Calculated properties

formula; symmetry; case; method; remark; result; experimental value
Y8Si5C; I-4, #82; -; HSE06; -; average volume per atom 23.2 Å3/atom; -
B2 CoFe; -; -; HSE06; -; average volume per atom 11.8 Å3/atom; volume 11.66 Å³/atom (diffraction)
ordered Mg0.25Cd0.75Se0.25Te0.75; Pmm2, #25; uniaxial strain ∥ [010]: +2%; PBEsol; -; "strain-induced change in total energy 1.562 meV atom⁻¹; tension-positive uniaxial stress 0.778 GPa"; -
TaMoSi4C6; P3m1; -; r²SCAN; without LO-TO splitting; maximum zone-center phonon frequency (no LO-TO splitting) 814 1/cm; -
Rb4SnP2; R-3m; -; r2SCAN+SOC; -; E_f -0.22 eV/atom; -
LaTeF; P-6m2, #187; -; r²SCAN; without LO-TO splitting; maximum zone-center phonon frequency (no LO-TO splitting) 252 1/cm; -
SrCu2SiS3Se; P1, #1; -; HSE06; -; calculated direct band gap 2.604 eV; -
Ba2AgAuO4; C2/m, #12; -; HSE06; -; calculated band gap 2.15 eV; -
NbCu3; Pm-3m, #221; -; PBEsol; -; "average DOS within approximately ±0.2 eV of the Fermi level 1.723 states/eV per atom; Fermi-surface average of vF 2.036 10⁵ m/s"; -
InAlGaAs2Sb; Cm, #8; -; vdW-DF2; -; E_f -0.28 eV/atom; -
ordered chalcopyrite zinc tin phosphide; -; uniaxial strain ∥ [110]: +1.5%; HISS+SOC; -; calculated band gap 1.98 eV; unstrained ZnSnP2 (I-42d): band gap 1.66 eV
pyrochlore scandium disilicate; Fd-3m, #227; -; r²SCAN; without LO-TO splitting; maximum zone-center phonon frequency (no LO-TO splitting) 880 1/cm; -
ordered Ge0.25Si0.75; R3m, #160; -0.8% (0001) biaxial strain; vdW-DF3-opt1; -; calculated band gap 0.44 eV; -
ordered Zn0.5Mg0.5Se0.25Te0.75; R3m, #160; uniaxial strain ∥ [11-20]: -1%; r²SCAN; without LO-TO splitting; maximum zone-center phonon frequency (no LO-TO splitting) 293 1/cm; -
Mg3ZnSTe3; R3m; -; PET-OMAD-S (machine-learned potential); -; average volume per atom 29.1 Å3/atom; -
Na2PbOTe; P4/mmm, #123; at the lattice parameters of Na2CdOTe; r2SCAN+D3(BJ); -; "optical reflectance for 589 nm light 32.55 %; index of refraction at 589 nm 3.159; absorption index k at 589 nm 1.199; index of refraction at 193 nm 1.593"; -
Mn3Co; Pm-3m, #221; -; r2SCAN+rVV10; doubtful; average volume per atom 10.2 Å3/atom; -
Ta3Mo3Al2C4; P3m1, #156; -; MS1; -; average DOS within approximately ±0.4 eV of the Fermi level 0.555 states/eV per atom; -
ordered SrMg0.5Zn0.5; P4/mmm, #123; shear strain of +3.38% between the [100] and [001] directions; PBEsol; without LO-TO splitting; maximum zone-center phonon frequency (no LO-TO splitting) 172 1/cm; -
B2 barium telluride; -; -; MS2; -; average volume per atom 37.5 Å3/atom; BaTe (Fm-3m): volume 42.62 Å³/atom (diffraction)
Ba2CaSnSeS3; Pm, #6; -; r²SCAN; doubtful: the cell and its end members may not have kept one structure; mixing energy relative to Ba2CaSnSe4 and Ba2CaSnS4 in the P2/m structure 5.891 meV atom⁻¹; -
W; Im-3m; -; WC; -; "average DOS within approximately ±0.2 eV of the Fermi level 0.462 states/eV per atom; Fermi-surface average of vF 8.140 10⁵ m/s"; -
Sc2PBi; P63/mmc; at 1.5 GPa; r2SCAN+SOC; -; average DOS within approximately ±0.2 eV of the Fermi level 0.471 states/eV per atom; -
Ba4Hf3O10; I4/mmm, #139; shear strain of +2.25% between the [100] and [001] directions; PBEsol; -; calculated direct band gap 3.575 eV; -
ZrNi4Ga; F-43m, #216; -; PET-OMat-S (machine-learned potential); -; "aggregate compressional wave velocity VP 5.379 km/s; polycrystalline transverse sound velocity 2.696 km/s; elastic Debye temperature θD 382.7 K"; -
Sc2Ru3Pt; R-3m, #166; -; HSE06; -; average volume per atom 16.3 Å3/atom; -
ZnCrO3; R-3; -; HSE06; -; E_f -1.64 eV/atom; -
ordered In0.5Ga0.5P0.5As0.5; R3m, #160; -; WC; doubtful: it includes the strain energy of another functional's geometry; E_f -0.24 eV/atom; -
InMnVCl6; P312, #149; -; PBEsol; without LO-TO splitting; maximum zone-center phonon frequency (no LO-TO splitting) 297 1/cm; -
InSbS4; P2/m, #10; -; r2SCAN0; -; calculated direct band gap 2.466 eV; -
InPS4; I-4; +0.5% uniaxial strain along [001]; r²SCAN; -; ⟨ε⊥⟩ -0.237 %; -
Cu2HgSiSSe3; Cm; -; WC; doubtful: the gap is so narrow that the bands may be crossed or inverted; calculated band gap 0.08 eV; -